Q: What does PET-OMat-S (machine-learned potential) give for thortveitite-type Mn₂V₂O₇ (-1.6% biaxial strain in the (001) plane)?
A: The atomic volume is 13.1 A^3/atom.
As measured, unstrained Mn2V2O7 (C2/m) has a volume of 12.85 Å³/atom (diffraction).

Q: What does optB88-vdW give for C₂H₆IBi (No. 61)?
A: The atomic volume is 15.6 A^3/atom.

Task: estimate the DFT (PBEsol) result for La₃Au₂ (No. 139).
Answer: atomic volume 27.0 A^3/atom

Task: estimate the GFN1-xTB (tight binding) result for NbWS₄ (No. 160) (remark: doubtful: it relaxed to a cell whose proportions differ from the given one's by over 8%).
Answer: atomic volume 16.6 A^3/atom

Q: What does DFT (PBEsol) give for GaAl₃P₂Sb₂ (No. 38) (-2% uniaxial strain along [001])?
A: The atomic volume is 24.2 A^3/atom.

Task: estimate the optPBE-vdW result for Al₅NPAs₃ (No. 160).
Answer: atomic volume 20.4 A^3/atom

Task: estimate the PET-OMat-S (machine-learned potential) result for CsTl₂TaSe₄ (No. 121).
Answer: atomic volume 36.5 A^3/atom

Task: estimate the rev-vdW-DF2 result for As₄SeO₇ (No. 2).
Answer: atomic volume 16.9 A^3/atom

Q: What does DFT (r2SCAN) give for CaAgSb (No. 62) (+1.5% biaxial strain in the (001) plane)?
A: The atomic volume is 25.4 A^3/atom.
As measured, unstrained CaAgSb (Pnma) has a volume of 24.75 Å³/atom (diffraction).

Q: What does EAM (force field) give for Ta₃W₂Mo₃ (No. 47)?
A: The atomic volume is 16.5 A^3/atom.

Task: estimate the HSE06+D3 result for C₆H₂Br₂N₂O (No. 19) (at 1 GPa).
Answer: atomic volume 13.6 A^3/atom
Experiment gives C6H2Br2N2O (P212121) at ambient pressure a volume of 13.87 Å³/atom (200 K, diffraction).

Task: estimate the DFT (r2SCAN) result for TiInBr6 (R-3).
Answer: atomic volume 28.7 A^3/atom